{"compound": "orthorhombic Zn3HgTe4", "space_group": "Pmn21", "system": "Ga-for-Hg substitution, sublattice concentration 1/4", "method": "PBEsol", "calculated maximum gap around the Fermi energy [eV]": 0.577, "calculated electronic gap between occupied and empty levels [eV]": 0.000}
{"compound": "corundum-type In2O3", "space_group": "R-3c", "expt.": "band gap 3.0 eV (corundum type, approximate)", "method": "HSE06", "calculated maximum gap around the Fermi energy [eV]": 2.783, "calculated electronic gap between occupied and empty levels [eV]": 2.783}
{"compound": "NaCa3RuO6", "space_group": "R-3c", "system": "Ir substituting for Ru, 1 in 4", "method": "r2SCAN+rVV10", "remark": "not the ground state", "calculated maximum gap around the Fermi energy [eV]": 0.318, "calculated electronic gap between occupied and empty levels [eV]": 0.318}
{"compound": "monoclinic Al2In3P5", "space_group": "C2", "expt.": "Al2In3P5 (alloy, P63mc): band gap 2.23 eV (nanostructure, 300 K, photoluminescence)", "method": "r2SCAN", "calculated maximum gap around the Fermi energy [eV]": 2.005, "calculated electronic gap between occupied and empty levels [eV]": 2.005}
{"compound": "cubic ZnTe", "space_group": "F-43m", "system": "W-for-Zn substitution, sublattice concentration 1/16", "expt.": "undoped ZnTe (cubic, F-43m): band gap 2.26 eV (300 K)", "method": "r2SCAN+rVV10", "calculated maximum gap around the Fermi energy [eV]": 1.153, "calculated electronic gap between occupied and empty levels [eV]": 0.739}
{"compound": "LiBH4", "space_group": "Ama2", "system": "neutral Cu interstitial, 48-atom cell", "method": "HSE06", "remark": "doubtful", "calculated maximum gap around the Fermi energy [eV]": 2.981, "total spin magnetic moment of the cell [μB]": 0.996}
{"compound": "orthorhombic InNa5O4", "space_group": "Pmmn", "method": "DSH+SOC", "calculated maximum gap around the Fermi energy [eV]": 5.286, "calculated electronic gap between occupied and empty levels [eV]": 5.286}
{"compound": "Zn3Al2Zr3N8", "space_group": "Cm", "system": "neutral Zr vacancy (site 2 of 2), 32-atom cell", "method": "LDA", "calculated maximum gap around the Fermi energy [eV]": 1.667, "calculated electronic gap between occupied and empty levels [eV]": 0.000}
{"compound": "monoclinic AgLa3O6", "space_group": "P2/m", "method": "r2SCANh", "remark": "doubtful", "calculated maximum gap around the Fermi energy [eV]": 2.246}
{"compound": "monoclinic Al3InN4", "space_group": "Pm", "method": "DD-PBE0", "calculated maximum gap around the Fermi energy [eV]": 3.843, "calculated electronic gap between occupied and empty levels [eV]": 3.843}
{"compound": "orthorhombic CoPS", "space_group": "Pmn21", "system": "neutral antisite Co on the S sublattice, cell size N_atoms = 24", "expt.": "undoped CoPS (pyrite-type derivative, tetragonal): band gap 0.4 eV (298 K)", "method": "HISS", "remark": "doubtful: the run may have ended in a false, metastable or unconverged electronic or spin state", "calculated maximum gap around the Fermi energy [eV]": 1.095, "calculated electronic gap between occupied and empty levels [eV]": 1.095, "total spin magnetic moment of the cell [μB]": 1, "maximum site-projected spin moment [μB]": 1.800}
{"compound": "tetragonal SnGe5Si2", "space_group": "I-4", "system": "Al-for-Sn substitution, sublattice concentration 1/5", "method": "HSE06", "calculated maximum gap around the Fermi energy [eV]": 0.751, "calculated electronic gap between occupied and empty levels [eV]": 0.000}
{"compound": "MgAl2O4", "space_group": "Cmcm", "method": "mBJ", "calculated maximum gap around the Fermi energy [eV]": 7.049, "calculated electronic gap between occupied and empty levels [eV]": 7.049}
{"compound": "triclinic GaSeS", "space_group": "P1", "system": "neutral vacant Se site (2-fold site), cell size N_atoms = 36", "method": "LDA", "calculated maximum gap around the Fermi energy [eV]": 0.511, "calculated electronic gap between occupied and empty levels [eV]": 0.511}
{"compound": "triclinic Mg2Ba2Sb3", "space_group": "P-1", "method": "r2SCAN+D4", "calculated maximum gap around the Fermi energy [eV]": 0.504, "calculated electronic gap between occupied and empty levels [eV]": 0.504}
{"compound": "tetragonal K3NO3", "space_group": "I4cm", "method": "LAK", "calculated maximum gap around the Fermi energy [eV]": 2.050, "calculated electronic gap between occupied and empty levels [eV]": 0.302}
{"compound": "Al3PAsSb", "space_group": "C222", "system": "neutral Sb vacancy (site 2 of 2), 72-atom cell", "method": "LDA", "calculated maximum gap around the Fermi energy [eV]": 0.804, "calculated electronic gap between occupied and empty levels [eV]": 0.000}
{"compound": "tetragonal CuSrF4", "space_group": "I4/mcm", "system": "Mn-for-Cu substitution, sublattice concentration 1/4", "method": "LDA", "remark": "doubtful: the moment doesn't fit the electron count, so bands are partly filled on this k-mesh", "calculated maximum gap around the Fermi energy [eV]": 1.864, "calculated electronic gap between occupied and empty levels [eV]": 0.000}
{"compound": "monoclinic Al5InP2As4", "space_group": "Pm", "system": "neutral vacant As site (site 2 of 4), cell size N_atoms = 24", "method": "HSE06", "calculated maximum gap around the Fermi energy [eV]": 0.862, "calculated electronic gap between occupied and empty levels [eV]": 0.000}
{"compound": "hexagonal AlGaScN3", "space_group": "P63mc", "system": "neutral antisite Sc on the Ga sublattice, cell size N_atoms = 36", "method": "DSH", "calculated maximum gap around the Fermi energy [eV]": 4.778, "calculated electronic gap between occupied and empty levels [eV]": 4.778}
{"compound": "Na2MgC2O6", "space_group": "R-3", "method": "TPSS", "calculated maximum gap around the Fermi energy [eV]": 4.719, "calculated electronic gap between occupied and empty levels [eV]": 4.719}
{"compound": "ScBi2S4Br", "space_group": "C2/m", "system": "I substituting for Br, 1 in 6", "method": "r2SCAN", "calculated maximum gap around the Fermi energy [eV]": 2.154, "calculated electronic gap between occupied and empty levels [eV]": 2.154}
{"compound": "Na2TiF6", "space_group": "P-31m", "method": "r2SCAN+D3(BJ)", "calculated maximum gap around the Fermi energy [eV]": 5.525, "calculated electronic gap between occupied and empty levels [eV]": 5.525}
{"compound": "double perovskite UZnBa2O6", "method": "DD-r2SCANH", "calculated maximum gap around the Fermi energy [eV]": 4.214, "calculated electronic gap between occupied and empty levels [eV]": 4.214}
{"compound": "monoclinic Al2MgGeN4", "space_group": "Pm", "method": "HSE06", "calculated maximum gap around the Fermi energy [eV]": 3.695, "calculated electronic gap between occupied and empty levels [eV]": 3.695}
{"compound": "tetragonal InMn2CuSe4", "space_group": "I-42m", "system": "neutral antisite Mn on the Se sublattice, cell size N_atoms = 32", "method": "HSE06", "calculated maximum gap around the Fermi energy [eV]": 0.363, "calculated electronic gap between occupied and empty levels [eV]": 0.278, "total spin magnetic moment of the cell [μB]": 5, "maximum site-projected spin moment [μB]": 4.456}
{"compound": "monoclinic NbTeBr3", "space_group": "P2/c", "method": "DD-r2SCANH", "calculated maximum gap around the Fermi energy [eV]": 1.926, "calculated electronic gap between occupied and empty levels [eV]": 1.926}
{"compound": "trigonal Pb2CaTe3", "space_group": "P-3m1", "system": "neutral vacant Ca site, cell size N_atoms = 24", "method": "optPBE-vdW", "calculated maximum gap around the Fermi energy [eV]": 1.214, "calculated electronic gap between occupied and empty levels [eV]": 0.000}
{"compound": "orthorhombic Zn2Hg4CdTe7", "space_group": "Imm2", "system": "Se-for-Te substitution (site 3 of 7), sublattice concentration 1/14", "method": "HSE12s", "calculated maximum gap around the Fermi energy [eV]": 0.623, "calculated electronic gap between occupied and empty levels [eV]": 0.623}
{"compound": "hexagonal Bi2Si3O9", "space_group": "P63/m", "system": "Sr-for-Bi substitution, sublattice concentration 1/4", "method": "r2SCAN+D3(BJ)", "calculated maximum gap around the Fermi energy [eV]": 3.875, "calculated electronic gap between occupied and empty levels [eV]": 0.342}
{"compound": "cubic AgFr2AsBr6", "space_group": "Fm-3m", "method": "r2SCAN", "calculated maximum gap around the Fermi energy [eV]": 1.031, "calculated electronic gap between occupied and empty levels [eV]": 1.031}
{"compound": "tetragonal Zn3Cd3S4Se2", "space_group": "P-4m2", "method": "HSEsol", "calculated maximum gap around the Fermi energy [eV]": 2.055, "calculated electronic gap between occupied and empty levels [eV]": 2.055}